First-principles data

| Compound | Space group | Method | Remark | Result | expt. |
|---|---|---|---|---|---|
| Fm-3m PbF2(111) on P4/nmm ThOTe(001) | - | r2SCAN+rVV10 with HSE06 band edges | - | ΔEv (PbF2 relative to ThOTe) -3.11 eV; ΔEc (PbF2 relative to ThOTe) 1.78 eV | - |
| CoCr2O4 (110) [Fd-3m]/Cu2O (110) [Pn-3m] heterointerface | - | r2SCAN+rVV10 with HSE06 band edges | - | ΔEv (CoCr2O4 relative to Cu2O) -1.10 eV; ΔEc (CoCr2O4 relative to Cu2O) 0.796 eV | - |
| Hf (10-10) [P6_3/mmc] grown on HfTe2 (0001) [P-3m1] | - | r2SCAN+rVV10 | - | work of interfacial separation 1.57 J/m^2; shortest film–substrate distance 2.78 Å; contact potential difference V_CPD -0.968 eV | - |
| Hf2N | P4_2/mnm | r²SCAN | - | energy released on reaction with solid magnesium 0.00 eV per Mg atom; relative mass increase Δm/m0 for the first Mg uptake step 0.0 % | - |
| P4/mbm Hf3Si2(110) on Cmc21 BaZnF4(010) | - | r2SCAN+rVV10 | - | shortest film–substrate distance 2.05 Å; interface dipole potential 1.33 eV | - |
| Zn2NCl | Pna21 | HSE06 | - | computed energy band gap 3.60 eV | band gap 3.21 eV |
| Sc5GeTe4 | R-3m | r2SCAN+rVV10 | - | density 5.51 g/cm3; formation energy with respect to competing phases 54 meV atom⁻¹; cohesive energy 4.77 eV per atom; density of states at the Fermi level 0.57 per eV per atom | - |
| Al (111) [Fm-3m] grown on AgGaTe2 (101) [I-42d] | - | r2SCAN+rVV10 | - | shortest film–substrate distance 2.53 Å; interface dipole potential -0.278 eV | - |
| Cmc21 Ag5SbS4(110) on R-3m Sb2Te3(0001) | - | r2SCAN+rVV10 with HSE06 band edges | - | ΔEv (Ag5SbS4 relative to Sb2Te3) -1.17 eV; ΔEc (Ag5SbS4 relative to Sb2Te3) 0.0939 eV | - |
| Sr2TiO4 (110) [I4/mmm] grown on MgB4 (001) [Pnma] | - | r2SCAN+rVV10 | - | work of interfacial separation 1.71 J/m^2; shortest film–substrate distance 1.42 Å; interface dipole potential -1.19 eV | - |
| Cu6Sn5 (001) [C2/c] grown on Sr3SiO5 (100) [P4/ncc] | - | r2SCAN+rVV10 | - | shortest film–substrate distance 1.93 Å; interface dipole potential 2.34 eV | - |
| Cmcm NbB(010) on P42/mnm MnF2(100) | - | r2SCAN+rVV10 | - | shortest film–substrate distance 2.09 Å; interface dipole potential -0.949 eV | - |
| SrZrO3/PbHfO3 on SrZrO3(001) | - | a dielectric-dependent hybrid + SOC | - | ΔEv (SrZrO3 relative to PbHfO3) -1.29 eV; computed band gap Eg of SrZrO3 5.93 eV; computed band gap Eg of PbHfO3 3.50 eV | - |
| Sc (0001)–Ta2C (0001) interface | - | r2SCAN+rVV10 | - | work of separation (WoS) 3.95 J/m^2; Wad (capped at 2γ_metal) 3.00 J/m^2; equilibrium contact angle 0 deg; equilibrium interface separation deq 2.56 Å | - |
| Cu3TaS4 (110) [P-43m]/BP (110) [F-43m] heterointerface | - | r2SCAN+rVV10 with HSE06 band edges | - | ΔEv (Cu3TaS4 relative to BP) -0.504 eV; ΔEc (Cu3TaS4 relative to BP) 0.393 eV | - |
| Pm-3m Mg3NF3(100) on P-3m1 MgI2(0001) | - | r2SCAN+rVV10 | - | work of interfacial separation 0.226 J/m^2; shortest film–substrate distance 3.20 Å; interface dipole potential 0.0150 eV | - |
| P4/nmm SnO(001) on Fm-3m SrSe(100) | - | r2SCAN+rVV10 | - | work of interfacial separation 0.277 J/m^2; shortest film–substrate distance 3.54 Å; interface dipole potential 0.176 eV | - |
| YSb (100) [Fm-3m] on KCl (100) [Fm-3m] | - | r2SCAN+rVV10 with HSE06 band edges | this method failed a lab check: a barrier's change between two metals on one substrate | n-type barrier height 1.19 eV; p-type barrier height 5.40 eV | - |
| Zr/Ga2AsP (001) | - | r²SCAN | - | areal energy density of the interface -1.90 J/m^2 | - |
| Ru2Si/BAs (001) | - | r²SCAN | - | areal energy density of the interface 1.14 J/m^2 | - |
| CoSi (110) [P2_13] grown on BaF2 (110) [Fm-3m] | - | r2SCAN+rVV10 | this method failed a lab check: work of separation | work of interfacial separation 0.752 J/m^2 | - |
| 2D heterostructure In2Se3-tet/SbI3 | - | r2SCAN+rVV10 | - | interlayer binding energy 10.5 meV/Å²; interface spacing 3.64 Å; interface dipole energy 0.0159 eV | - |
| Fe3Al2Si3 (001) [P-1] grown on ZnPdF6 (12-32) [R-3] | - | r2SCAN+rVV10 | - | work of interfacial separation 5.13 J/m^2; shortest film–substrate distance 1.67 Å; interface dipole potential -3.50 eV | - |
| TcP3 (100) [Pnma]/Cu2O (111) [Pn-3m] heterointerface | - | r2SCAN+rVV10 with HSE06 band edges | - | ΔEv (TcP3 relative to Cu2O) 0.298 eV; ΔEc (TcP3 relative to Cu2O) -0.704 eV | - |
| Ta2N (0001) [P-31m] on MoS2 (0001) [R3m] | - | r2SCAN+rVV10 with HSE06 band edges | this method failed a lab check: a barrier's change between two metals on one substrate | n-type barrier height 0.608 eV; p-type barrier height 0.802 eV | - |
| Zr3GeO8 (001) [I-42m] grown on CaO (100) [Fm-3m] | - | r2SCAN+rVV10 | - | work of interfacial separation 0.962 J/m^2; shortest film–substrate distance 2.38 Å; interface dipole potential 0.793 eV | - |
| KH (100) [Fm-3m]/CuGaSe2 (110) [I-42d] heterointerface, lattice match 2 | - | r2SCAN+rVV10 with HSE06 band edges | - | ΔEv (KH relative to CuGaSe2) -0.126 eV; ΔEc (KH relative to CuGaSe2) 3.02 eV | - |
| CaMg2Sb2 (0001) [P-3m1] grown on Ge (111) [Fd-3m] | - | r2SCAN+rVV10 | - | work of interfacial separation 1.13 J/m^2; shortest film–substrate distance 2.67 Å; interface dipole potential -1.24 eV | - |
| AgBr (110) [Fm-3m] grown on CuInS2 (110) [I-42d] | - | r2SCAN+rVV10 | - | work of interfacial separation 0.808 J/m^2; shortest film–substrate distance 2.43 Å; interface dipole potential 0.0925 eV | - |
| RuAl (110)–YOF (0001) interface | - | r2SCAN+rVV10 | this method failed a lab check: a work of adhesion's change between two substrates | work of separation (WoS) 0.480 J/m^2; Wad (capped at 2γ_metal) 0.479 J/m^2; equilibrium contact angle 145 deg | - |
| Fm-3m RbBr(110) on Ia-3 Sc2O3(110) | - | r2SCAN+rVV10 | - | work of interfacial separation 0.530 J/m^2; shortest film–substrate distance 2.71 Å; interface dipole potential -0.355 eV | - |
| amorphous HfO2–MnTa interface | - | r2SCAN with HSE06 band edges | a learned potential made the glass; doubtful | p-type barrier height 4.03 eV | - |